{"compound": "cubic dipotassium sodium aluminum hexafluoride", "space_group": "Fm-3m", "method": "HSE06@PBE", "calculated band gap [eV]": 9.08}
{"compound": "wurtzite BP", "space_group": "P63mc", "system": "+1% biaxial strain in the (0001) plane", "method": "DFT-r2SCAN", "calculated band gap [eV]": 1.33, "experiment": "unstrained BP (adamantine, F-43m): band gap = 2.0 eV (300 K)"}
{"compound": "Y2GeSiO7", "space_group": "Cm", "system": "+1% uniaxial strain along [001]", "method": "HSE06@PBE", "calculated band gap [eV]": 6.35}
{"compound": "trigonal Sn₃SeTe₂", "space_group": "P-3m1", "system": "at 2 GPa", "method": "PBE0", "remark": "doubtful: the step to a band edge, which was taken from another method's bands, may not hold here", "calculated band gap [eV]": 0.32}
{"compound": "trigonal Sr₃P₂As₄Cl₄", "space_group": "P3m1", "method": "rev-vdW-DF2", "calculated band gap [eV]": 0.00}
{"compound": "tetragonal Al₂Ga₄ScYN₈", "space_group": "I-4m2", "method": "DFT-PBE", "calculated band gap [eV]": 1.73}
{"compound": "marcasite-type ruthenium diphosphide", "method": "DFT-PBE", "calculated band gap [eV]": 0.50, "experiment": "optical gap = 0.8 eV (single crystal, 298 K, contains 0.85 wt% Sn from flux, optical absorption edge)"}
{"compound": "Mg3S2Se", "space_group": "P-3m1", "system": "-1% biaxial strain in the (11-20) plane", "method": "HSE06@PBE", "calculated band gap [eV]": 3.00}
{"compound": "rhombohedral Nb₂Zr₂HfN₅", "space_group": "R3m", "system": "+1% uniaxial strain along [0001], other dimensions held", "method": "DFT-PBE", "calculated band gap [eV]": 0.00}
{"compound": "Zn4S2SeTe", "space_group": "P3m1", "system": "P3m1 order with 10% unlike pairs", "method": "HSE06@PBE", "calculated band gap [eV]": 1.04}
{"compound": "perovskite-type InSc₃B", "system": "at 3 GPa", "method": "DFT-r2SCAN", "calculated band gap [eV]": 0.00}
{"compound": "In2GaAlS6", "space_group": "R3", "method": "HSE06@PBE", "calculated band gap [eV]": 1.89}
{"compound": "monoclinic NbHfNO₃", "space_group": "P2₁", "system": "-1% biaxial strain in the (001) plane", "method": "GLLB-SC", "calculated band gap [eV]": 4.42}
{"compound": "monoclinic ordered IrNiSi₀.₅Ge₁.₅", "space_group": "Pm", "method": "DFT-PBE", "calculated band gap [eV]": 0.00}
{"compound": "hexagonal TlScS₂", "space_group": "P6₃/mmc", "system": "-1.2% biaxial strain in the (10-10) plane", "method": "TPSS", "calculated band gap [eV]": 0.93, "experiment": "unstrained TlScS2 (P63/mmc): band gap = 1.51 eV (optical)"}
{"compound": "Rb2LaLuS4", "space_group": "C2/m", "method": "HSE06@PBE", "calculated band gap [eV]": 3.38}
{"compound": "GaAl5N3P3", "space_group": "Cm", "system": "+0.5% biaxial strain in the (001) plane", "method": "PBE0@PBE", "calculated band gap [eV]": 1.75}
{"compound": "trigonal ordered CdS₀.₅Se₀.₅", "space_group": "P3m1", "method": "DFT-HSE06", "calculated band gap [eV]": 1.35}
{"compound": "orthorhombic Mo₂TiWTe₈", "space_group": "Pmm2", "system": "+1.5% uniaxial strain along [100]", "method": "DFT-r2SCAN", "calculated band gap [eV]": 0.00}
{"compound": "GaB2N3", "space_group": "Imm2", "method": "GW (G0W0 from PBEsol)", "calculated band gap [eV]": 4.17}
{"compound": "monoclinic NiPt₂CoGe₄", "space_group": "Pm", "system": "+1.6% uniaxial strain along [100], other dimensions held", "method": "DFT-r2SCAN", "calculated band gap [eV]": 0.00}
{"compound": "monoclinic Al₅Co₂Pt₃", "space_group": "C2/m", "method": "DFT-PBE", "calculated band gap [eV]": 0.00}
{"compound": "rhombohedral Cu₃AgO₂", "space_group": "R-3m", "system": "at 4 GPa", "method": "vdW-DF-cx", "calculated band gap [eV]": 0.69}
{"compound": "W3MoTe8", "space_group": "Pm", "system": "+2.25% uniaxial strain along [001], other dimensions held", "method": "DFT-PBE", "calculated band gap [eV]": 0.00}
{"compound": "trigonal WNbSe₃Te", "space_group": "P3m1", "system": "-1% uniaxial strain along [1-100]", "method": "DFT (LDA)", "calculated band gap [eV]": 0.00}
{"compound": "monoclinic NbLaBa₂O₆", "space_group": "C2/m", "system": "+0.75% biaxial strain in the (010) plane", "method": "LAK", "calculated band gap [eV]": 3.73}
{"compound": "hexagonal Cu₂La", "space_group": "P6/mmm", "method": "LAK", "calculated band gap [eV]": 0.00}
{"compound": "HfZr3O8", "space_group": "Pmm2", "system": "+2.4% uniaxial strain along [001], other dimensions held", "method": "HSE06@PBE", "calculated band gap [eV]": 6.24}
{"compound": "trigonal Ga₅YN₆", "space_group": "P-3m1", "method": "DFT-HSE06", "calculated band gap [eV]": 1.71}
{"compound": "tetragonal SnCdCa₂F₈", "space_group": "P4mm", "system": "on the lattice of Ca2PbSnF8", "method": "HSE06@PBE", "calculated band gap [eV]": 3.38}
{"compound": "rhombohedral ZrAl₂SrO₆", "space_group": "R32", "method": "DFT-PBE", "calculated band gap [eV]": 3.50}
{"compound": "Pb₃CdO₄", "system": "freestanding sheet", "method": "rev-vdW-DF2", "calculated band gap [eV]": 1.38}